DFT results

| Formula | Symmetry | Case | expt. | Method | Result |
|---|---|---|---|---|---|
| magnesium mercury selenide (MgHg<sub>2</sub>Se<sub>3</sub>) | Imm2 | (010) surface, 12.9 Å thick layer | - | HSEsol | calculated direct band gap 1.551 eV |
| magnesium aluminum selenide (MgAl<sub>2</sub>Se<sub>4</sub>) | R-3m | 2D sheet, 1 monolayer | - | HSE03+SOC | calculated direct band gap 1.972 eV; hole conductivity effective mass (directional harmonic mean) 0.487 m_0 |
| InGa<sub>4</sub>PAs<sub>4</sub> | Imm2 | (010) surface, 4.0 Å thick layer | - | HSE06 hybrid DFT | calculated direct band gap 2.072 eV |
| SnGe3S2Se2 | R3m | (11-20) surface, 7.8 Å film | - | HSEsol | calculated direct band gap 1.298 eV |
| ZrSe2 | P-6m2 | sheet, 3 layers | bulk ZrSe2 (P-3m1): smallest direct gap = 1.61 eV | HSE06+D3 | calculated direct band gap 1.803 eV |
| AgCuS | Pnma | (100) surface, 7.9 Å film | bulk AgCuS (room-temperature orthorhombic (beta), Cmc21): band gap = 1.25 eV (powder, 300 K, diffuse reflectance) | sX-LDA | calculated direct band gap 0.747 eV |
| Al<sub>2</sub>NP | Pmc2<sub>1</sub> | (110) surface, 6.0 Å thick layer | - | r2SCAN meta-GGA | calculated direct band gap 2.622 eV |
| rubidium vanadium oxide (RbVO<sub>3</sub>) | Pbcm | - | band gap = 3.1 eV (powder, 295 K, diffuse reflectance) | BLYP | calculated direct band gap 3.064 eV |
| GeSi<sub>2</sub> | I4<sub>1</sub>/amd | (110) surface, hydrogen-terminated film, 9.6 Å thick | - | HSE06 hybrid DFT | calculated direct band gap 1.915 eV |
| MoSTe | Imm2 | - | - | HSE06 hybrid DFT | calculated direct band gap 1.530 eV |
| ordered Cd<sub>0.6</sub>Hg<sub>0.4</sub>S | Imm2 | - | - | HLE17 | calculated direct band gap 1.281 eV |
| sodium lithium beryllium arsenide (NaLiBe<sub>2</sub>As<sub>2</sub>) | P-3m1 | (11-20) surface, 5.7 Å thick layer | - | DFT-LDA | calculated direct band gap 1.376 eV |